First-principles data

formula & symmetry & functional & remark & Debye temperature (elastic) [K] & lab value \\
\hline
MgZn$_{3}$Sn$_{2}$Si$_{2}$O$_{12}$ & R3, #146 & MACE-MPA-0+D3(BJ) (machine-learned potential) & - & 441.0 & - \\
Na$_{2}$LiCo$_{3}$O$_{6}$ & C2/m, #12 & DFT-PBE & - & 658.7 & - \\
Mg$_{3}$CdO$_{4}$ & Pm$\bar{3}$m, #221 & MACE-MPA-0 (machine-learned potential) & - & 607.5 & - \\
NbCo$_{2}$Al & P4/mmm, #123 & DFT-PBE & - & 490.3 & - \\
CsAg$_{2}$I$_{3}$ & Cmcm, #63 & DFT-PBEsol & - & 99.57 & - \\
platinum dibismuthide & I4/mmm, #139 & DFT-PBEsol & - & 132.1 & PtBi2 (cubic beta phase, Pa-3): Debye temperature = 199 K (single crystal, calorimetric, relaxation calorimetry) \\
In2GaN3 & Cm & DFT-PBE & - & 429.9 & - \\
In$_{3}$GaP$_{4}$ & Amm2, #38 & MACE-MPA-0+D3(BJ) (machine-learned potential) & - & 303.0 & - \\
Ti2V4TaNbSi8 & Amm2 & PET-MAD-S 1.6 (machine-learned potential) & doubtful: it relaxed to a cell whose proportions differ from the given one's by over 8% & 509.9 & - \\
Mg$_{2}$CdZn$_{3}$O$_{6}$ & Pmmm, #47 & MACE-MPA-0 (machine-learned potential) & - & 496.1 & - \\
Mg$_{5}$AlIn & C2/m, #12 & PET-MAD-S 1.6 (machine-learned potential) & - & 346.9 & - \\
Th$_{2}$AsPTe$_{2}$ & P$\bar{4}$m2, #115 & SevenNet-l3i5 (machine-learned potential) & - & 185.4 & - \\
ZnCdO$_{2}$ & P$\bar{4}$m2, #115 & SevenNet-l3i5 (machine-learned potential) & - & 287.7 & - \\
Al$_{4}$NiAg$_{3}$ & R$\bar{3}$m, #166 & SevenNet-0 (machine-learned potential) & - & 275.5 & - \\
HfZr$_{2}$W$_{3}$N$_{6}$ & P$\bar{6}$, #174 & PET-OMat-S (machine-learned potential) & - & 513.6 & - \\
SnSiO$_{4}$ & Pnc2, #30 & MACE-MPA-0 (machine-learned potential) & - & 483.9 & - \\